When GaNbO4 (C2/m) is measured, a = 12.66, b = 3.792, c = 6.615 Å (diffraction, on the paper's own axes). With DFT-PBEsol, we obtain for GaNbO4 (space group C2/m) (+0.75% biaxial strain in the (010) plane) a cell length a of 12.63 angstrom, a b-axis lattice constant of 3.766 angstrom, a c lattice constant of 6.663 angstrom, a theoretical density of 4.993 g/cm3, an average nearest-neighbour interatomic distance of 1.886 angstrom and a minimum distance from O to its nearest neighbors of 1.802 angstrom.
Calculations on GdRuNiSi2 (space group I-4m2) (uniaxial strain ∥ [001]: +2.25%) with DFT-PBE yield a cell length a of 3.962 angstrom, a c lattice constant of 10.30 angstrom, a theoretical density of 7.669 g/cm3, an average nearest-neighbour interatomic distance of 2.508 angstrom, a minimum distance from Si to its nearest neighbors of 2.365 angstrom and a first-shell Si bond distance (max.) of 2.565 angstrom.
With PBE+D3(BJ), we obtain for MoReS3Se (space group P3m1) (-3% biaxial strain in the (0001) plane) a cell length a of 3.041 angstrom, a c lattice constant of 12.62 angstrom, a theoretical density of 7.515 g/cm3, an average nearest-neighbour interatomic distance of 2.408 angstrom, a minimum distance from Mo to its nearest neighbors of 2.379 angstrom and a first-shell Mo bond distance (max.) of 2.381 angstrom.
With PBE+U, we obtain for EuPdGe2 (space group Immm) a cell length a of 4.549 angstrom, a b-axis lattice constant of 9.094 angstrom and a c lattice constant of 16.49 angstrom.
With DFT-PBE, we obtain for MgZn5O6 (space group P31m) (-0.75% (0001) biaxial strain) a cell length a of 5.651 angstrom, a c lattice constant of 5.323 angstrom, a theoretical density of 5.045 g/cm3, an average nearest-neighbour interatomic distance of 1.990 angstrom, a minimum distance from Mg to its nearest neighbors of 1.977 angstrom and a first-shell Mg bond distance (max.) of 1.989 angstrom.
With DFT-PBEsol, we obtain for Hf2ZrTaO8 (space group Amm2) (uniaxial strain ∥ [010]: -4.5%) a cell length a of 3.659 angstrom, a b-axis lattice constant of 6.814 angstrom, a c lattice constant of 10.30 angstrom, a theoretical density of 9.792 g/cm3, an average nearest-neighbour interatomic distance of 2.043 angstrom and a minimum distance from Zr to its nearest neighbors of 2.056 angstrom.
Calculations on Pd7AuIn4 (space group P-6m2) (P = 8 GPa) with DFT-PBEsol yield a cell length a of 4.463 angstrom, a c lattice constant of 11.02 angstrom, a theoretical density of 12.24 g/cm3, an average nearest-neighbour interatomic distance of 2.632 angstrom and an avg. 1NN shell distance (Pd site) of 2.858 angstrom.
Calculations on La3FeAl2O9 (space group P4/mmm) (uniaxial strain ∥ [001]: -3%) with DFT-PBE yield a cell length a of 3.848 angstrom, a c lattice constant of 11.18 angstrom, a theoretical density of 6.727 g/cm3, an average nearest-neighbour interatomic distance of 2.045 angstrom, a minimum distance from O to its nearest neighbors of 1.839 angstrom and a first-shell O bond distance (max.) of 1.924 angstrom.